Computed values

At the DFT (r2SCAN) level, Li4ZnH6 (lithium zinc hydride) [Cc] shows an average volume per atom of 10.1 A^3/atom.
At the DFT (r2SCAN) level, SrNi2AsN [Cmcm] shows an average volume per atom of 14.8 A^3/atom.
According to r2SCAN+rVV10, C15H17N3O2S [P-1] has an average volume per atom of 9.1 A^3/atom.
At the DFT (r2SCAN) level, BaAg2MgF6 (barium silver magnesium fluoride) [P2_1/c] shows an average volume per atom of 15.2 A^3/atom.
At the DFT (r2SCAN) level, YbCo4P12 [Im-3] shows an average volume per atom of 13.7 A^3/atom.
According to DFT (r2SCAN), Y4InSi (yttrium indium silicide) [P2_1/m] has an average volume per atom of 27.4 A^3/atom.
At the DFT (r2SCAN) level, LaRh5Ge2 [Immm] shows an average volume per atom of 16.8 A^3/atom.
At the r2SCAN+rVV10 level, RbSb2Se4 [P-1] shows an average volume per atom of 29.9 A^3/atom.
According to DFT (r2SCAN), NaLi2MnH6 (sodium lithium manganese hydride) [R3] has an average volume per atom of 9.0 A^3/atom.
According to DFT (r2SCAN), Sr2MgAg4Ge3 (strontium magnesium silver germanide) [P-4m2] has an average volume per atom of 22.1 A^3/atom.
At the DFT (r2SCAN) level, Ru6PdP4 (ruthenium palladium phosphide) [P-6m2] shows an average volume per atom of 13.4 A^3/atom.
According to DFT (r2SCAN), intermetallic NbNiIrAl [I-4m2] has an average volume per atom of 14.3 A^3/atom.
When Cs2UCl6 (P-3m1) is measured, the volume is 32.61 Å³/atom (diffraction). According to r2SCAN+U, cesium hexachlorouranate(IV) [P-3m1] has an average volume per atom of 33.5 A^3/atom.
At the DFT (r2SCAN) level, intermetallic YScMg4 [Immm] shows an average volume per atom of 24.9 A^3/atom.
At the r2SCAN+rVV10 level, Cs3Ce2AgSe6 (cesium cerium silver selenide) [C2/m] shows an average volume per atom of 32.4 A^3/atom.
According to DFT (r2SCAN), NiMn2Se4 (nickel manganese selenide) [C2/m] has an average volume per atom of 19.0 A^3/atom.